Simulation summary

Within DFT (LDA), hexagonal vanadium disulfide (space group P6_3/mmc, No. 194) is found to have a magnetization M of 0.00 μ_B/atom.
As measured, Cu2MnSnS4 (I-42m) has a saturation moment per atom of 0.5875 μB (in a saturating field, 1.4 K, vibrating-sample magnetometry). stannite-type copper manganese tin sulfide was studied in PBE+U, where its magnetization M equals 0.62 μ_B/atom.